NiCuLiF6 [R3, No. 146] / r2SCAN+U / total magnetic moment per atom 0.00 μB per atom
MgIn2Te4 [R-3m] / r2SCAN+rVV10 / total magnetic moment per atom 0.00 μB per atom
Mg4S3Br2 [P-3m1, No. 164] / r2SCAN+rVV10 / total magnetic moment per atom 0.00 μB per atom
α-NaFeO2-type HfSrN2 / PBE / total magnetic moment per atom 0.00 μB per atom
MnCoF6 [R-3, No. 148] / r2SCAN+U / total magnetic moment per atom 0.75 μB per atom
Mn6Ni5Rb6O23 [P1, No. 1] / r2SCAN+U / total magnetic moment per atom 0.00 μB per atom
ScNdSb [I4/mmm, No. 139] / PBE (remark: 4f moments left out) / total magnetic moment per atom 0.00 μB per atom
MnCaO2 [Fd-3m, No. 227] / r2SCAN / total magnetic moment per atom 0.00 μB per atom
SbCNCl6 [I4] / optB86b-vdW / total magnetic moment per atom 0.00 μB per atom
Bi3Sr11N3Te2 [P4/mmm, No. 123] / r2SCAN+rVV10 / total magnetic moment per atom 0.00 μB per atom
NiCl3 [P-1, No. 2] / r2SCAN+rVV10 / total magnetic moment per atom 0.00 μB per atom
IrTeCl [P63mc, No. 186] / r2SCAN+D4 / total magnetic moment per atom 0.00 μB per atom
Zr3Hf2Sb3 [P63/mcm, No. 193] / r2SCAN / total magnetic moment per atom 0.15 μB per atom
ScCuSe2 [P3m1, No. 156] / r2SCAN+D4 / total magnetic moment per atom 0.00 μB per atom
D03 Fe3Co [Fm-3m] / PBE / total magnetic moment per atom 2.32 μB per atom [observed: Fe0.75Co0.25 (alloy, Im-3m): saturation moment per atom 2.45 μB (magnetization)]
TlAsTe2 [I41md] / r2SCAN+rVV10 / total magnetic moment per atom 0.00 μB per atom
FeMnF6 [P-1, No. 2] / r2SCAN+U (remark: the magnetic order is undecided) / total magnetic moment per atom 0.00 μB per atom
CrAg2F6 [C2/m, No. 12] / r2SCAN+U (remark: the magnetic order is undecided) / total magnetic moment per atom 0.22 μB per atom
CaMgZnN2 [P2/m] / r2SCAN / total magnetic moment per atom 0.00 μB per atom
Ba7Co2O10 [Cmce] / r2SCAN / total magnetic moment per atom 0.00 μB per atom
NbInCs2Se4 [C2, No. 5] / r2SCAN+rVV10 / total magnetic moment per atom 0.00 μB per atom
CuIrNdGe2 [P4/nmm, No. 129] / PBE (remark: 4f moments left out) / total magnetic moment per atom 0.00 μB per atom
K3P7S19 [P1, No. 1] / r2SCAN / total magnetic moment per atom 0.00 μB per atom
NiP2 [Pnma, No. 62] / PBE / total magnetic moment per atom 0.00 μB per atom